First-principles data

Within DFT-r2SCAN, orthorhombic AlF$_{6}$NiRb (Imma) is found to have a maximum spin magnetic moment on a single atom of 1.770 μ_B.
orthorhombic AsGa$_{5}$NP$_{3}$ (Imm2) was studied in DFT-PBEsol, where its calculated direct gap E$_{g}$,dir equals 0.460 eV.
orthorhombic Se$_{3}$Te (Cmmm) was studied in DFT (LDA), where its D(E) averaged from about 0.4 eV below to about 0.4 eV above E$_{F}$ equals 0.568 states/eV per atom.
tetragonal CHfNZr (P4/mmm) was studied in DFT-PBE, where its formation energy from the elements equals -1.5 eV per atom.
tetragonal Ru$_{2}$TiW (P4/mmm) (+3% isotropic strain within the (001) plane) was studied in DFT-PBEsol, where its D(E) averaged from about 0.2 eV below to about 0.2 eV above E$_{F}$ equals 0.852 states/eV per atom, its Fermi-surface average of v$_{F}$ equals 3.467 10⁵ m/s, its elastic strain energy equals 30.74 meV atom⁻¹ and its average in-plane normal stress (+ tensile, − compressive) equals 10.99 GPa.
Within MACE-MPA-0 (machine-learned potential), tetragonal BrCsI$_{2}$Sn (P4/mmm) (chemically ordered, Pmmm) is found to have a configurational energy (P4/mmm ordering taken as zero) of 0.000 meV atom⁻¹.
Within DFT-r2SCAN, Sr3V2O8 (R-3m) (remark: without LO-TO splitting) is found to have an ω$_{max}$(Γ) of 900 cm-1.
hexagonal IInO$_{3}$ (P6$_{3}$) was studied in DFT-PBEsol, where its D(E) averaged from about 0.2 eV below to about 0.2 eV above E$_{F}$ equals 0.303 states/eV per atom.
rhombohedral Cl$_{4}$Cs$_{6}$O (R$\bar{3}$c) (+2% isotropic strain within the (0001) plane) was studied in DFT-HSE06, where its calculated electronic band gap equals 3.0 eV.
Within DFT-PBEsol, PdPt3Si4 (Amm2) is found to have an atomic volume of 14 A^3/atom.
rhombohedral Bi$_{2}$GeTe$_{4}$ (R$\bar{3}$m) (ε$_{biax}$ = -3% in the (0001) plane, all other strains zero) was studied in DFT-HSE06, where its calculated electronic band gap equals 0.8 eV. As measured, unstrained Bi2GeTe4 (R-3m) has a band gap of 0.2 eV (0 K).
Within DFT-PBE, monoclinic HNaO (P2$_{1}$/m) is found to have an a of 3.436 Å, a lattice constant b of 3.421 Å, a volumetric mass density of 1.972 g/cm^3, a β angle of the conventional unit cell of 106.5 °, a minimum first-shell coordination distance d$_{min}$ of Na of 2.332 Å and a distance from Na to its farthest first-shell neighbor of 2.450 Å. As measured, HNaO (Cmcm) has a density of 2.03 g/cm³.
tetragonal AlGaO$_{3}$ (I4/mcm) (P = 16 GPa) was studied in RPBE, where its calculated electronic band gap equals 0.7 eV. Measurements on AlGaO3 (alloy, R-3c) find a band gap of 6.45 eV (film, XPS energy-loss onset).
hexagonal ordered InGa$_{0.5}$Al$_{0.5}$O$_{3}$ (P$\bar{6}$m2) (+2.4% [0001] uniaxial strain) was studied in optB88-vdW, where its m$_{h}$* (harmonic average over directions) equals 2.005 m0.
Within PBE0@PBE, trigonal HfSSe (P$\bar{3}$m1) is found to have a calculated direct gap E$_{g}$,dir of 2.555 eV.
rhombohedral ordered Hf$_{0.5}$Zr$_{0.5}$C (R$\bar{3}$m) (using the HfTiC$_{2}$ cell parameters) was studied in PW91, where its D(E) averaged from about 0.2 eV below to about 0.2 eV above E$_{F}$ equals 0.137 states/eV per atom.
Within rSCAN, a 2D form of S$_{3}$SeSnTa (biaxially strained in plane by +2%) (remark: doubtful) is found to have a work function φ of 5.5 eV.
trigonal HfO$_{6}$TiV (P3m1) (P = 5 GPa) was studied in DFT-PBEsol, where its total magnetic moment per atom equals 0.1 Bohr magnetons per atom.
tetragonal BiNaSe$_{2}$ (P4/mmm) was studied in PET-OMat-S (machine-learned potential) (remark: without LO-TO splitting), where its ω$_{max}$(Γ) equals 202 cm-1.
Within RPBE, monoclinic O$_{5}$TaV (P2/m) (P = 10 GPa) is found to have a calculated direct gap E$_{g}$,dir of 0.958 eV.
Within DFT-PBE, InN is found to have a single-crystal elastic constant C44 of 46.51 GPa, a Poisson's ratio (Hill) of 0.309, an empirically predicted hardness H$_{V}$ of 7.956 GPa, a longitudinal sound velocity v$_{l}$ (polycrystalline) of 5.391 km/s, a transverse sound velocity v$_{t}$ of the polycrystalline aggregate of 2.834 km/s and a Debye temperature derived from elastic moduli of 372.1 K. As measured, it has a Knoop hardness of 1140 kgf/mm² (wurtzite) and a Debye temperature of 660 K (wurtzite, calorimetric, calorimetry). As measured, InN (P63mc) has a C44 of 55 GPa (film, grazing-incidence inelastic x-ray scattering).
Within DFT (LDA), GeSi2 (P-3m1) (-1% biaxial strain in the (0001) plane) is found to have a m$_{h}$* (harmonic average over directions) of 0.186 m0, an elastic strain energy of 2.787 meV atom⁻¹ and an average in-plane normal stress (+ tensile, − compressive) of -2.243 GPa.
cubic CdPb$_{3}$Te$_{4}$ (Pm$\bar{3}$m) was studied in PET-OMAD-S (machine-learned potential), where its atomic volume equals 32 A^3/atom.
monoclinic GeN$_{4}$Si$_{2}$ (P2$_{1}$/m) ([100], [010] shear strain component = +2.4%) was studied in DFT-PBE, where its m$_{e}$* equals 0.42 m0.
Within DFT-PBE, orthorhombic HfO$_{6}$PbSrTi (Pmmm) (using the BaSrHfTiO$_{6}$ cell parameters) is found to have an average nearest-neighbor distance of 2.176 Å and a ⟨d⟩ from the Pb site to its 12 NNs of 2.893 Å.
Sn3S5Se (P3m1) (-2.25% biaxial strain in the (0001) plane) was studied in PBE+D3(BJ), where its a equals 3.613 Å, its cell parameter along the c axis equals 17.85 Å, its volumetric mass density equals 4.901 g/cm^3, its average nearest-neighbor distance equals 2.579 Å, its minimum first-shell coordination distance d$_{min}$ of S equals 2.567 Å and its distance from S to its farthest first-shell neighbor equals 2.571 Å.
Within DFT-PBEsol, orthorhombic NbSi$_{2}$Ti (Immm) is found to have a distance from Si to its farthest first-shell neighbor of 2.941 Å.
Within DFT (LDA), rhombohedral HfN$_{5}$NbTi$_{3}$ (R3m) (remark: doubtful: it includes the strain energy of another functional's geometry) is found to have a formation energy from the elements of -2.2 eV per atom.
CdZn2Ga2O6 (R3m) was studied in MACE-MPA-0+D3(BJ) (machine-learned potential), where its formation energy from the elements equals -1.7 eV per atom.
orthorhombic Ba$_{2}$FeO$_{6}$V (Pmm2) (-4.5% isotropic strain within the (100) plane) was studied in DFT-HSE06, where its total magnetic moment per atom equals 0.4 Bohr magnetons per atom.
hexagonal As$_{3}$HPb$_{5}$ (P6$_{3}$/mcm) was studied in DFT-PBEsol, where its volumetric mass density equals 9.805 g/cm^3, its average nearest-neighbor distance equals 2.912 Å, its a equals 8.802 Å, its cell parameter along the c axis equals 6.370 Å and its average Pb-site bond length (first coordination sphere) equals 3.234 Å.
Al2AsSb (R3m) (+3.6% shear strain between [0001] and [1-100]) was studied in DFT-PBE, where its calculated direct gap E$_{g}$,dir equals 0.389 eV.